Simulation summary

At the LDA+SOC level, NbTaC2 [P4/mmm] shows a N(E) within ~0.2 eV of E_F of 0.341 states/eV per atom and a mean Fermi velocity ⟨v_F⟩ of 8.337 10⁵ m/s.

According to GGA-PBE, R8 elemental silicon [R-3] has a volume of 18 Å³/atom. As measured, Si (Fd-3m) has a volume of 20.02 Å³/atom (298 K, diffraction).

According to rSCAN, GeZnO2 [P21/m] has a reciprocal of the direction-averaged inverse hole effective mass of 1.260 m0.

At the PET-OMat-S (machine-learned potential) level, Co3Au5 [P4mm] shows a formation energy of 0.1 eV per atom.